First-principles data

Formula; Symmetry; Case; Method; Remark; Result; lab value
rocksalt ScN; -; (001) facet, 6.7 Å thick layer; PBEsol; -; surface energy 1.36 J/m2; -
ZnSe; -; (110) facet, 12.0 Å thick layer; PBE0@PBE; -; electron affinity 3.28 eV; electron affinity 4.12 eV ((110) face, photoemission ionisation energy minus band gap)
LiBiBr4; C2/m; sheet, 1 layer; r2SCAN; -; ionization energy 7.27 eV; -
LiPt2; Fd-3m, cubic; Bi_Li defect, dopant: Bi, 25%; r2SCAN; -; "lattice constant a 7.479 Å; mean distance from the doped site to its 16 nearest neighbours 3.184 Å; change in volume per atom 4.105 %"; -
ordered Sn0.5Ge0.5O2; I-4m2, tetragonal; In_Sn defect, 1 out of 5; PBEsol; -; "net spin moment of the cell 0.999 μB; largest spin moment on one atom 0.131 μB"; -
YNi2P2; I4/mmm, tetragonal; (100) facet, 5.7 Å thick layer; PBEsol; -; density of states within about 0.2 eV of the Fermi level 0.586 states/eV per atom; -
Nb3Sn; Pm-3m; (111) surface, 4.8 Å film; PBEsol; -; computed band gap 0.00 eV; bulk Nb3Sn (phase not stated): band gap 0 eV (a metal, no gap)
Al2Ga4P3As3; P1; -; PBE; -; computed band gap 1.12 eV; -
InGaTe2; -; Ge substituting for Ga in a sheet, 1 in 9; PBEsol; doubtful; "net spin moment of the cell 0.500 μB; largest spin moment on one atom 0.053 μB"; -
Ga2O3; -; thin (100)-oriented layer, ca. 12 Å thick, outermost gallium exchanged for aluminum; LDA; -; electron affinity 4.66 eV; -
Zr2PbSiO8; I-4m2; -; PBE; doubtful: it includes the strain energy of another functional's geometry; energy of mixing from ZrSiO4 and ZrPbO4 in the I41/amd structure 55.42 meV/atom; -
SnGeSi; Cm, monoclinic; (010) facet, slab thickness 6.3 Å, H-passivated; HSEsol; -; computed band gap 2.07 eV; -
ordered Sn0.25Ge0.5Si0.25O2; Cmmm, orthorhombic; neutral Va_O defect (next to 2 Ge and 1 Sn), 24-atom cell, chemical potentials of the pure elements; r2SCAN; -; formation energy 4.42 eV; -
Sn; P63/mmc; -; LDA; -; density of states within about 0.4 eV of the Fermi level 0.065 states/eV per atom; -
ordered Cd0.2Zn0.8Te0.3S0.3Se0.4; Pm, monoclinic; -; PET-OMat-S (machine-learned potential); -; formation energy -0.61 eV/atom; -
In2GaAs2Sb; P-3m1, trigonal; neutral Va_Sb defect, -0.8% biaxial strain in the (0001) plane of the ordered structure, 24-atom supercell; r2SCAN; -; density of states within about 0.4 eV of the Fermi level 0.389 states/eV per atom; -
TaNbN; P31m, trigonal; -; PBE; doubtful: it includes the strain energy of another functional's geometry; formation energy -0.94 eV/atom; -
Si2CGe; P3m1, trigonal; Al_Si defect (4-fold site), 1 out of 18; PBE; doubtful: it includes the strain energy of another functional's geometry; substitution energy -0.22 eV; -
ordered Mg0.5Zn0.5S0.5Se0.5; P3m1, trigonal; (11-20) facet, 8.1 Å thick layer; HSEsol; -; electron affinity 3.28 eV; -
Pb2CdS2Se; P-3m1, trigonal; (10-10) facet, 14.2 Å thick layer; PW91; -; electron affinity 4.02 eV; -
TiPtSTe3; Pm, monoclinic; Se_Te defect (site 2 of 3), 1 out of 12; PET-OMat-S (machine-learned potential); doubtful: it includes the strain energy of another functional's geometry; substitution energy -0.04 eV; -
L12 TiPt3; Pm-3m; (111) surface, 9.0 Å film; PBEsol; -; "mean distance to the nearest neighbour 2.626 Å; distance between the film's outermost nuclei 6.753 Å; shortest distance between two atoms 2.587 Å"; -
AgAl; P-6m2, hexagonal; (11-20) facet, 4.4 Å thick layer; PBE; -; work function 4.39 eV; -
La5YO9; R3, rhombohedral; N_O defect (site 2 of 5), 1 out of 18; PBEsol; doubtful: it includes the strain energy of another functional's geometry; substitution energy 5.44 eV; -
ZrNb2CN2; Immm; -; r²SCAN+rVV10; -; computed band gap 0.00 eV; -
HfGeZrTiO8; P2; -; PBE; -; formation energy -2.87 eV/atom; -
Ag; -; thin (001)-oriented layer, ca. 12 Å thick, outermost silver exchanged for copper; LDA; -; work function 4.72 eV; -
hexagonal La2O3; P-3m1, trigonal; neutral Va_O defect (4-fold site), in the lanthanum-rich limit, using a cell of 30 atoms; PBE; doubtful: it includes the strain energy of another functional's geometry; formation energy 0.82 eV; -
ordered Al0.25Ga0.75P; P-43m, cubic; -; PBEsol; -; volume 20.2 Å³/atom; -
3R-MoSSe; -; ultrathin sheet, 3 layers thick; optB86b-vdW; doubtful; ionization energy 4.15 eV; -
fergusonite YNbO4; C2/c; -; PBEsol; -; volume 12.1 Å³/atom; volume 12.22 Å³/atom (diffraction)
ordered Ba0.5Sr0.5HfO3; Cmmm, orthorhombic; neutral O_i defect, supercell of 30 atoms; HSE06@PBE; -; "computed gap between filled and empty levels 2.677 eV; net spin moment of the cell 2 μB; largest spin moment on one atom 0.703 μB"; -